DFT results

| crystal | symmetry | case | functional | remark | result | observed |
|---|---|---|---|---|---|---|
| wurtzite ZnO | P63mc | - | MS2 | - | c$_{33}$ 220 GPa; c$_{44}$ 36.8 GPa; c$_{66}$ 41.6 GPa | C33 = 210.9 GPa (zincite, single crystal, 298 K), C44 = 42.5 GPa (hexagonal, single crystal, 293 K), C66 = 44.3 GPa (hexagonal, class 6mm) |
| tetragonal VNdO$_4$ | I4$_1$/amd, tetragonal | - | r²SCAN | the highest polar mode's | transverse optical phonon frequency at the Γ point 813 cm^-1 | - |
| B2 ZnTm | - | - | rev-vdW-DF2 | - | lattice parameter a 3.487 Å | a = 3.515 Å (CsCl type, X-ray powder diffraction) |
| 3R-ZrCl$_2$ | - | - | r²SCANh | - | heat of formation -1.98 eV/atom | ZrCl2 (phase not stated): formation enthalpy = -120 kcal/mol (single crystal, 298.15 K) |
| fluorite CeO$_2$ | - | - | r²SCAN+D3 | - | lattice parameter a 5.424 Å | a = 5.413 Å (fluorite, powder, XRD) |
| hexagonal RbScSe$_2$O$_6$ | P6$_3$mc, hexagonal | geometry optimized with r2SCAN | G0W0@PBE | - | theoretical direct band gap 7.16 eV | optical gap = 4.9 eV (298 K, UV-vis diffuse reflectance) |
| Zn3As2 | P42/nmc | - | PBE+D3 | - | heat of formation -0.07 eV/atom | formation enthalpy = -136 kJ/mol, or -0.282 eV/atom |
| monoclinic Pb$_2$RbCl$_5$ | P2$_1$/c, monoclinic | - | rVV10 | - | lattice parameter a 9.033 Å; cell length b 7.999 Å; c-axis lattice parameter 12.593 Å; ∠(a, c) 90.18 ° | - |
| perovskite KZnF3 | Pm-3m | - | HSEsol | - | G$_{iso}$ 40.4 GPa; E$_{iso}$ 105 GPa; isotropic Poisson's ratio 0.296; c$_{11}$ 148 GPa; c$_{12}$ 54.9 GPa; c$_{13}$ 54.9 GPa | shear modulus = 39.2 GPa (cubic perovskite, 295 K, Hill average of measured single-crystal elastic constants, ultrasonic pulse), Poisson's ratio = 0.289 (perovskite, 295 K, Hill average of measured single-crystal constants, ultrasonic pulse), C11 = 134.5 GPa, C12 = 52.7 GPa |
| 2H-SnS$_2$ | - | - | MS2 | - | incompressibility 20 GPa | bulk modulus = 29 GPa (berndtite, single crystal, linear P-V fit to 5 GPa, static compression) |
| zircon VLuO$_4$ | - | - | GGA-PBE | - | lattice parameter a 7.105 Å; c-axis lattice parameter 6.259 Å | a = 7.024, c = 6.229 Å (zircon-type, single crystal, 296 K, single-crystal X-ray diffraction) |
| MgTa2O6 | P42/mnm | - | revPBE | - | heat of formation -2.71 eV/atom | - |